rock-salt YN (Fm-3m) by HSE06 → enthalpy of formation -1.82 eV per atom [experiment: formation enthalpy -71 kcal/mol (298 K)]
MoBr3 (molybdenum tribromide) (Pmmn) by HSEsol → enthalpy of formation -0.80 eV per atom [experiment: MoBr3 (phase not stated): formation enthalpy -284 kJ/mol (298 K)]
LBO (lithium triborate) (Pna21) by r²SCAN → volume per atom 8.9 Å^3/atom [experiment: volume 8.98 Å³/atom (123 K, diffraction)]
orthorhombic osmium diboride by PBE → enthalpy of formation -0.21 eV per atom
CdI2-type tin diselenide by r2SCAN+D4 → enthalpy of formation -0.44 eV per atom [experiment: formation enthalpy -121.34 kJ/mol]
Zr2Co (I4/mcm) by BLYP → net magnetization 0.00 μB per atom
cubic silicon hexaboride by revPBE → volume per atom 10.2 Å^3/atom [experiment: volume 10.06 Å³/atom (diffraction)]
fluorite-type strontium chloride (Fm-3m) by LDA → low-frequency dielectric constant 7.2 [experiment: static permittivity 9.19 (298 K)]
KB6 (potassium hexaboride) (Pm-3m) by HSE06+D3 → calculated Eg 0.00 eV
tetragonal bismuth oxyiodide (P4/nmm) by optB88-vdW → enthalpy of formation -1.08 eV per atom
C15 LaRh2 by HSE06 → enthalpy of formation -0.80 eV per atom
HgF (mercurous fluoride) (I4/mmm) by HSE06 → enthalpy of formation -1.28 eV per atom [experiment: formation enthalpy -492 kJ/mol for Hg2F2 (tetragonal, 298 K)]
BeTe (F-43m), on the r2SCAN structure by G₀W₀@r2SCAN, plus r2SCAN's shift by spin-orbit coupling → calculated smallest direct band-gap energy Eg,dir 4.75 eV [experiment: smallest direct gap 4.1 eV (298 K)]
BiTeI (bismuth telluroiodide) (P3m1) by HSE06 → calculated Eg 1.82 eV [experiment: optical gap 0.45 eV (295 K, indirect edge, includes energy of participating phonon, absorption edge)]
Na2B8O13 (disodium octaborate) (P21/c) by revPBE+D3 → enthalpy of formation -2.32 eV per atom [experiment: formation enthalpy -5902.8 kJ/mol (298 K)]
rutile-type cobalt(II) fluoride by PBE0 → a-axis length 4.712 Å, cell length c 3.185 Å [experiment: a = 4.7, c = 3.18 Å (rutile)]